Task: estimate the PET-OMat-S (machine-learned potential) result for MnAu8Cu2 (C2/m).
Answer: lowest zone-centre optic mode frequency (negative when imaginary) 49.14 1/cm

In experiments on Zn3Ta2O8 (C2/c), the band gap is 4.5 eV (powder, UV-Vis diffuse reflectance).
Q: What does GW (G0W0@r²SCAN) give for Zn3Ta2O8 (C2/c)?
A: The calculated largest eigenvalue gap in the neighborhood of the Fermi level is 5.556 eV and the calculated E_gap (HOMO-LUMO) is 5.556 eV.